formula & space group & system & functional & remark & result & measured \\
\hline
Sr$_{2}$SnSe$_{4}$ & Ama2 & - & r2SCAN & - & minimum swap energy ΔE$_{swap}$ over pairs of unlike atoms 2.04 eV & - \\
C14 SrMg$_{2}$ & P6$_{3}$/mmc & - & PBEsol & - & volume 30.5 Å³ per atom & volume = 31.40 Å³/atom (diffraction) \\
Ti$_{7}$Rh & Im$\bar{3}$m & elements: metals & r2SCAN & - & minimum swap energy ΔE$_{swap}$ over pairs of unlike atoms -1.00 eV & - \\
Pb4Sn11WTe16 & I4/mmm & (021) surface & r²SCAN+rVV10 & - & surface energy 0.38 J m-2 & - \\
HfMnIr$_{2}$ & P4/mmm & - & r2SCAN & - & ΔE$_{f}$ -0.84 eV/atom & - \\
Ca$_{2}$Ru$_{3}$O$_{8}$ & C2/m & neutral $\mathrm{V_{O}}$ center, O-rich growth conditions & r2SCAN & - & formation energy 3.30 eV & - \\
Ti$_{4}$Cr$_{2}$Ge$_{5}$ & Ibam & - & PBEsol & - & ΔE$_{f}$ -0.56 eV/atom & - \\
As$_{8}$Te$_{3}$ & R$\bar{3}$m & (0001) face & r²SCAN+D4 & - & surface energy 0.18 J m-2 & - \\
MgNiAl$_{4}$ & Pmma & - & r2SCAN & - & magnetic moment per atom 0.00 Bohr magnetons per atom & - \\
SmTiCo$_{11}$ & Imm2 & - & r2SCAN & - & volume 12.5 Å³ per atom & - \\
LiMg$_{6}$GaO$_{8}$ & P4/mmm & - & r2SCAN & - & volume 9.2 Å³ per atom & - \\
Ca$_{2}$Pt$_{3}$Si & R$\bar{3}$m & neutral $\mathrm{V_{Pt}}$ center, Pt-rich growth conditions & r2SCAN & - & formation energy 2.29 eV & - \\
Ba$_{2}$MgO$_{3}$ & C2/c & - & r2SCAN & - & elastic shear modulus 36 GPa; Young's modulus E 94 GPa & - \\
TiSn$_{4}$O$_{10}$ & P4$_{2}$/mnm & - & r2SCAN & - & bulk elastic modulus 213 GPa & - \\
Y$_{2}$Ni$_{2}$In & Cmmm & - & PBEsol & - & volume 19.7 Å³ per atom & - \\
LuIrCu & Imma & - & r2SCAN & - & ΔE$_{f}$ -0.66 eV/atom & - \\
Nb$_{3}$AlC$_{2}$ & P6$_{3}$/mmc & dilute Zn impurity & r2SCAN & - & solution energy of Zn on the Al site 0.11 eV; heat of solution of zinc on the aluminum sublattice at the solubility limit 0.38 eV; Zn_Al defect relaxation volume ΔV$_{rel}$ 0.5 Å^3 & - \\
TbTe3 & Cmcm & - & rev-vdW-DF2 & - & ΔE$_{f}$ -0.96 eV/atom & formation enthalpy = -386.7 kJ/mol, or -1.002 eV/atom (powder, 298 K, EMF of concentration cells) \\
B20 PdAl & - & (201) face & r2SCAN & - & surface energy 1.66 J m-2 & - \\
Ni$_{4}$GeAs & Pnma & - & r2SCAN & - & D$_{calc}$ 8.87 g/cm^3; decomposition energy (negative if stable) 47 meV/atom; E$_{coh}$ per atom 4.44 eV/atom; density of states at the Fermi level 0.32 per eV per atom & - \\
Tb$_{3}$Au$_{3}$Ga$_{8}$ & Immm & - & r2SCAN & - & volume 18.7 Å³ per atom & - \\
CsCl-type ScRu & - & - & PBEsol & - & elastic shear modulus 59 GPa; Young's modulus E 157 GPa & Young's modulus = 155 GPa (B2) \\
Cs$_{2}$NpO$_{4}$ & I4/mmm & - & r²SCAN+U & - & elastic shear modulus 24 GPa; Young's modulus E 61 GPa & - \\
BaPd2Zn2 & Fddd & - & r2SCAN & - & bulk elastic modulus 49 GPa & - \\
Nb3TeBr3Cl4 & P3m1 & - & r²SCAN+rVV10 & - & D$_{calc}$ 4.60 g/cm^3; decomposition energy (negative if stable) 15 meV/atom; E$_{coh}$ per atom 4.26 eV/atom & - \\
NiRh$_{2}$InB & P4/mmm & (100) face, sites: 2 & RPA, on RPBE's structures & - & ΔE_H* (RPA) -0.47 eV; CO adsorption energy E$_{ads}$ calculated within the random-phase approximation (RPA) -1.34 eV; ΔE_H* − ΔE_CO* at the RPA level 0.87 eV & - \\
Ba16TiSn7S32 & P1 & - & DD-r²SCANH with spin-orbit coupling & - & calculated E$_{g}$ 3.72 eV & - \\
Li$_{3}$Cu$_{13}$ & Amm2 & - & RPBE & relaxed again to a volume 9% larger than its try's & RPBE adsorption energy of H -0.28 eV & - \\
CdBeSe$_{2}$ & I$\bar{4}$2d & - & r2SCAN & - & magnetic moment per atom 0.00 Bohr magnetons per atom & - \\
laurionite-type Sr(OH)I & - & (001) face & r2SCAN & - & surface energy 0.22 J m-2 & - \\
FePd$_{6}$Au & Fm$\bar{3}$m & - & r2SCAN & - & bulk elastic modulus 183 GPa & - \\
HgInAsSe & R3m & $\mathrm{Na_{Hg}}$ center & a hydrogen-like model (on r²SCAN+rVV10's band mass) & a hydrogen-like estimate & HSE06 defect acceptor level above the VBM 0.02 eV; deepest defect transition level measured from the nearer of the VBM and CBM (HSE06) 0.02 eV & - \\